Formula  Space group  Case  measured  Method  Remark  Result
C-type Y$_{2}$O$_{3}$  -  -  volume = 15.07 Å³/atom (298 K, diffraction)  SevenNet-l3i5 (machine-learned potential)  -  volume 15.3 Å³/atom
GaSbSe2Te  -  sheet, +1.5% biaxial strain in its plane  -  rSCAN  doubtful  ionization energy 5.68 eV
Al1 Ge1 In1 La2 Si1  Imm2  ε = +1.5% along [100], all other strain components zero  -  LDA  -  density of states within about 0.2 eV of the Fermi level 0.239 states/eV per atom
Mo4 S7 Se1  P3m1  pressure: 2 GPa  -  PBE+D3(BJ)  -  change in volume -3.325 %
Au2 In1 Pd1 Sn4  P2/m  +1.5% biaxial (001) strain at constant perpendicular cell length  -  PBEsol  -  theoretical band gap 0.00 eV
C1 N1 Nb1 Ta1  Imm2  -  -  PBE  -  lattice constant a 3.006 Å; lattice constant b 11.49 Å; lattice constant c 5.206 Å; density 11.07 g/cm³; mean distance to the nearest neighbour 2.244 Å
Si6 Sn5  C2/c  pressure: 8 GPa  -  PBE  -  volume 20.3 Å³/atom
orthorhombic tridymite (SiO$_{2}$)  C222$_{1}$  -  SiO2 (amorphous): electron mass = 0.5 m_e (film, tunnelling effective mass, thermally grown thin oxide, Fowler-Nordheim tunnelling)  r²SCAN  -  mean electron effective mass 0.55 m_e
Ge5 N8 Si1  Pm  -  -  LDA  -  formation energy -0.61 eV/atom
Ge3 Si1  P-3m1  (11-20)-plane biaxial strain: +2%  -  GFN1-xTB (tight binding)  -  energy relative to the unstrained cell 7.815 meV/atom; mean in-plane stress, positive in tension 2.593 GPa
Mo1 S2 Se6 W3  P3m1  -  -  GFN1-xTB (tight binding)  -  volume 18.5 Å³/atom
Ca1 Hf1 Li1 Nb1 O6  F-43m  -  -  LDA  doubtful  hole mass (harmonic mean over directions) 1.422 m_e
Ba2 O6 Sn1 Ti1  Fm-3m  pressure: 4 GPa  -  PBEsol  -  lowest optical phonon at the zone centre (negative if imaginary) 128.7 cm⁻¹
Pb2ZnBr6  I4/mmm  -  -  rVV10  -  hole mass (harmonic mean over directions) 1.022 m_e
Sb2SeTe2  -  sheet, -1.5% biaxial strain in its plane  -  LDA  doubtful  electron affinity 4.62 eV
Pb2 Se3 Zn1  P3m1  -  -  GLLB-SC  -  mean electron effective mass 0.52 m_e
rock-salt AgBr  -  -  band gap = 2.7 eV (rock-salt)  GW (G₀W₀@PBE)  -  theoretical band gap 1.81 eV
NbN  P63mc  -  NbN (fcc, Fm-3m): density = 8.4 g/cm³ (298 K)  PBEsol  -  lattice constant a 3.156 Å; lattice constant c 5.976 Å; density 6.888 g/cm³; mean distance to the nearest neighbour 1.971 Å; shortest distance from Nb to another atom 1.971 Å
Pb2GeSn  P3m1  -  -  revPBE  -  density of states within about 0.2 eV of the Fermi level 0.591 states/eV per atom; mean Fermi velocity 6.229 10⁵ m/s
Cd7 Hg1 S8  Cm  -  -  Stillinger-Weber (force field)  -  lowest optical phonon at the zone centre (negative if imaginary) 81.53 cm⁻¹
B4 C4 Mg1 Pb1  P2/m  -  -  PBE  -  mean distance from the Pb site to its 14 nearest neighbours 2.907 Å
In2GaP3  Imm2  -  -  PBEsol+D3  -  mean electron effective mass 0.07 m_e
C1 Ge1 Pb2  P-6m2  -  -  r²SCAN  doubtful: it includes the strain energy of another functional's geometry  formation energy 1.56 eV/atom
C3 Mo1 Nb1 W1  P3m1  -  -  SCAN  -  density of states within about 0.2 eV of the Fermi level 0.406 states/eV per atom